Simulation summary

crystal; space group; case; measured; functional; volume per atom [A^3/atom]
hafnium indium carbide MAX phase; -; -; -; HSE06; 17.6
HgPb3STe3; R3m; -; -; r²SCAN+rVV10; 39.6
CaLaGaSi; Amm2; -; -; HSE06; 26.1
TiZrSi2; C2/m; -; -; r2SCAN; 16.3
Ti2Mo2C3; C2/m; +0.75% biaxial strain in the (001) plane; -; r2SCAN; 11.4
Li2NaInCl6; R3; -; -; r²SCAN+D3(BJ); 21.5
Rh4Sb3AsSe4; R3; -; -; HSE06; 19.1
LiZr3; P63/mmc; -; -; r2SCAN; 21.3
Mg2AuGaSe4; I-42m; under 8 GPa pressure; -; PBEsol+SOC; 22.4
AgPSe; Pnma; -; -; PBEsol; 22.0
Ga5P3As2; I-4m2; -; -; LDA; 20.7
LiInTe2; P-3m1; -; -; LDA; 25.2
Zn6S2TeSe3; P1; -; -; PBEsol; 22.1
Sr2ScSbO6; I4/m; -0.8% biaxial strain in the (110) plane; -; r2SCAN; 12.9
LaZnAsN; R3m; -; -; BLYP; 22.4
Cu4Ni2Sn3Sb3; R32; (11-20)-plane biaxial strain: +3%; -; HSE06; 18.8
TiVTa6; P4/mmm; -; -; r²SCAN+SOC; 17.4
Cs2CaI4; I4/mmm; -; -; r²SCAN+D3(BJ); 50.4
CsKSeS; P3m1; -; -; MACE-MPA-0 (machine-learned potential); 39.0
Nb2Ni4Al3Ge3; I4/mmm; under 5 GPa pressure; -; PBEsol; 12.9
Hf2ZrCo3Zn3In3; Imm2; -; -; PET-OMat-S (machine-learned potential); 16.4
rock-salt YN; Fm-3m; +3% uniaxial strain along [001]; unstrained YN (Fm-3m): volume = 14.50 Å³/atom (diffraction); PBEsol; 14.6
ZrC2; P6/mmm; -; -; r2SCAN; 9.8
CdHg2Te3; Cmc21; -; -; PBEsol; 34.4
Bi4S3; R-3m; -; -; r²SCAN+D3(BJ); 28.6
rock-salt TiN; Fm-3m; -2% biaxial strain in the (111) plane; unstrained TiN (Fm-3m): volume = 9.51 Å³/atom (diffraction); GFN1-xTB (tight binding); 9.0
PdNiGe; P4/nmm; (110)-plane biaxial strain: -1.5%; -; PBEsol; 13.1
Ba3S2Se; P-3m1; -; -; PBEsol; 32.8
Cd6S2Se3Te; P3m1; -; -; r²SCAN+rVV10; 28.2
Al2ZrTi; P4mm; -; -; r²SCAN+rVV10; 17.7
SrAuBi; Cmc21; -; SrAuBi (P63/mmc): volume = 28.80 Å³/atom (diffraction); PBEsol; 28.4
4H-tin disulfide; -; -; -; LDA; 21.7